Computed values

formula	space group	case	theory	result	experiment
antiperovskite Ca3SnO	Pm-3m	-	r2SCAN	density 3.79 g/cm3; ΔE vs. competing phases -60 meV atom⁻¹; cohesive energy per atom 4.28 eV atom⁻¹	-
Ti2SnO6	#162	-	r2SCAN	clamped-ion permittivity ε_∞ computed with the r2SCAN functional 5.65	-
KAgZrS3	#11	-	DD-r²SCANH with spin-orbit coupling	calculated band gap 1.95 eV	-
Th5Tc3	#193	(10-11) slab	PBEsol	E_vac − E_F 3.08 eV	-
MoOsBe	#46	-	r2SCAN	formation enthalpy -0.24 eV atom⁻¹	-
Bi24CuSb7Te48	#8	-	r²SCAN+rVV10	density 7.04 g/cm3; ΔE vs. competing phases 57 meV atom⁻¹; cohesive energy per atom 2.74 eV atom⁻¹; DOS at the Fermi level 0.17 per eV per atom	-
Cu2AlS3	#9	-	r²SCAN+rVV10	formation enthalpy -0.74 eV atom⁻¹	-
Zn7PdIn16O32	P-43m	-	r²SCANh	average volume per atom 12.7 Å^3/atom	-
FeCo8	#139	neutral Co vacancy	r2SCAN	vacancy formation energy of the most electronegative element 1.81 eV; change in net magnetic moment per vacancy -1.58 μ_B	-
Zr2Fe2Ge2C	#12	-	r2SCAN	average volume per atom 14.7 Å^3/atom	-
NbCoB2	#62	(410) slab, treated as non-magnetic	PBEsol	E_vac − E_F 4.53 eV	-
Mn2Ni5Ge	#55	-	r2SCAN	calculated band gap 0.00 eV	-
Tb2Ir2Ga	C2/c	-	r2SCAN	average volume per atom 20.3 Å^3/atom	-
Sc2Tc3Si4	#14	interstitial P	r2SCAN	interstitial phosphorus binding energy -1.84 eV; change in cell volume induced by one extra phosphorus atom 16.7 Å³; change in total cell magnetisation on addition of one phosphorus atom 0.00 μ_B	-
VNi15Al4	#166	-	r2SCAN	average volume per atom 10.9 Å^3/atom	-
VBe4	#139	-	derived from r²SCAN, and from the RPA on the lowest face (on RPBE's orbitals, with r²SCAN's relaxation)	Gb/γ_s with b the interatomic spacing and γ_s from the RPA 10.5	-
ordered Mg0.25Hg0.0625Cd0.5Zn0.1875Te	#82	-	HSEsol	calculated SOC-corrected band gap 1.60 eV; density 5.48 g/cm3; ΔE vs. competing phases 8 meV atom⁻¹	-
Hf2Te3	R-3	(10-11) surface	r2SCAN	E_vac − E_F 4.11 eV	-
NiPdSi2	Pmc21	dilute In solute	r2SCAN	E_sol(In) 0.46 eV; heat of solution of indium at its solubility limit 0.73 eV; ΔV per In atom 8.0 Å³	-
LaCu4Al6	#187	neutral Cu vacancy	r2SCAN	change in net magnetic moment per vacancy 0.00 μ_B	-
C2H4O2SeS	#7	(111) slab	r²SCAN+rVV10	E_surf 0.18 J/m2	-
Pt5Cd	#65	-	r²SCAN+rVV10	elongation of the equilibrium crystal habit 1; flatness of the equilibrium crystal shape 1.01; weighted surface energy of the Wulff shape 2.00 J/m2; E_form (5 nm NP) 0.076 eV atom⁻¹; sphericity of the Wulff shape 0.94	-
Ti2TcOs	#225	(111) slab	r²SCAN+rVV10	E_vac − E_F 3.92 eV	-
high quartz (silicon(IV) oxide)	-	temperature: 300	PET-OMAD, anharmonic (SCPH), at 300 K, on a structure that the potential relaxed and DFT didn't	SCPH atomic volume at 300 K using a machine learning interatomic potential 13.81 Å^3/atom	volume = 13.23 Å³/atom (diffraction)
hexagonal La2O3	P-3m1	-	r²SCAN+rVV10	elongation of the equilibrium crystal habit 1; flatness of the equilibrium crystal shape 1.06; fractional area of the dominant set of symmetry-equivalent faces on the Wulff polyhedron 61 %; weighted surface energy of the Wulff shape 1.00 J/m2; E_form (5 nm NP) -3.602 eV atom⁻¹; sphericity of the Wulff shape 0.896	-
Ti10O13	#12	-	PBEsol	formation enthalpy -2.88 eV atom⁻¹	-
PtSiSb	#61	-	a fit to the RPA's screening (on r²SCAN's bands)	range-separation parameter of the model dielectric function 1.33 Å⁻¹	-
molybdenum hemicarbide	#60	(111) slab	r2SCAN	r²SCAN adsorption energy of O -1.90 eV; r²SCAN adsorption energy of C 0.73 eV; E_ads(C) − E_ads(O) (r2SCAN) 2.63 eV	-
calcium monoaluminate	#227	-	r²SCAN+rVV10	magnetic moment per atom 0.00 μB per atom	-
Ni7Ge	#225	-	r2SCAN	density 9.28 g/cm3; ΔE vs. competing phases 21 meV atom⁻¹; cohesive energy per atom 4.66 eV atom⁻¹; DOS at the Fermi level 0.85 per eV per atom	-
Ta2PdSe5	#63	-	r²SCAN+rVV10	density 7.78 g/cm3; ΔE vs. competing phases 27 meV atom⁻¹; cohesive energy per atom 5.12 eV atom⁻¹; DOS at the Fermi level 0.12 per eV per atom	-
SrMg8Hg3S12	#1	-	r²SCANh	calculated smallest valence-to-conduction band separation at the same k-point 2.92 eV; calculated SOC-corrected band gap 2.92 eV; density 3.62 g/cm3; ΔE vs. competing phases 73 meV atom⁻¹	-